LAK run on Cs2CO3 (space group No. 14) finished: unit-cell parameter a = 6.186 Å, cell parameter along the b axis = 10.441 Å, c-axis lattice parameter = 7.927 Å, β angle = 96.95 deg
revPBE+D3 run on Ba3InS4Cl (space group No. 140) finished: unit-cell parameter a = 8.292 Å, c-axis lattice parameter = 14.392 Å; vs experiment: a = 8.361, c = 14.381 Å (296 K, diffraction)
r2SCAN0 run on double perovskite Ca2AlTaO6 finished: unit-cell parameter a = 5.339 Å, cell parameter along the b axis = 5.394 Å, c-axis lattice parameter = 9.257 Å, β angle = 125.09 deg
optB88-vdW run on oldhamite (CaS) finished: unit-cell parameter a = 5.672 Å; vs experiment: a = 5.697 Å
AM05 run on zircon DyVO4 finished: unit-cell parameter a = 7.125 Å, c-axis lattice parameter = 6.233 Å; vs experiment: a = 7.12, c = 6.29 Å (powder XRD)
BEEF-vdW run on rock-salt RbBr finished: unit-cell parameter a = 7.091 Å; vs experiment: a = 6.868 Å (NaCl structure, x-ray diffraction)
LAK run on pyrite-type MnTe2 (space group Pa-3) finished: unit-cell parameter a = 7.132 Å; vs experiment: a = 6.951 Å (pyrite)
revTPSS run on orthorhombic LaInO3 finished: unit-cell parameter a = 5.974 Å, cell parameter along the b axis = 8.251 Å, c-axis lattice parameter = 5.730 Å; vs experiment: a = 5.92, b = 8.2, c = 5.71 Å (polycrystal, 95% dense, powder X-ray diffraction, on the paper's own axes)
vdW-DF-cx run on Cr2N (space group No. 162) finished: unit-cell parameter a = 4.736 Å, c-axis lattice parameter = 4.360 Å; vs experiment: a = 4.8, c = 4.47 Å (ε, hexagonal)
r2SCAN+rVV10 run on K3B6O10Cl (space group No. 160) finished: unit-cell parameter a = 10.049 Å, c-axis lattice parameter = 8.748 Å; vs experiment: a = 10.075, c = 8.864 Å (296 K, diffraction)
BLYP run on C1b MnPtSn finished: unit-cell parameter a = 6.331 Å; vs experiment: a = 6.25 Å (cubic half-Heusler, 300 K, powder XRD)
MS2 run on olivine-type LiNiPO4 finished: unit-cell parameter a = 9.988 Å, cell parameter along the b axis = 5.833 Å, c-axis lattice parameter = 4.664 Å; vs experiment: a = 10.033, b = 5.857, c = 4.679 Å (powder X-ray diffraction, on the paper's own axes)
revPBE run on hexagonal YAlO3 (space group P63/mmc) finished: unit-cell parameter a = 3.498 Å, c-axis lattice parameter = 11.524 Å; vs experiment: a = 3.678, c = 10.52 Å (hexagonal)
AM05 run on Ba2BiInSe5 (space group Cmc21) finished: unit-cell parameter a = 4.308 Å, cell parameter along the b axis = 19.178 Å, c-axis lattice parameter = 13.150 Å; vs experiment: a = 4.328, b = 19.117, c = 13.181 Å (293 K, diffraction, on the paper's own axes)
r2SCAN+rVV10 run on Ni3Sn-type LaAl3 (space group P63/mmc) finished: unit-cell parameter a = 6.707 Å, c-axis lattice parameter = 4.564 Å; vs experiment: a = 6.667, c = 4.616 Å (Ni3Sn type, X-ray powder diffraction)
optB88-vdW run on NbI5 (space group No. 2) finished: unit-cell parameter a = 7.046 Å, cell parameter along the b axis = 7.639 Å, c-axis lattice parameter = 10.387 Å, α = 108.92 deg, β angle = 90.92 deg, lattice angle γ = 116.32 deg; vs experiment: a = 7.591, b = 10.322, c = 6.977 Å (X-ray diffraction, on the paper's own axes)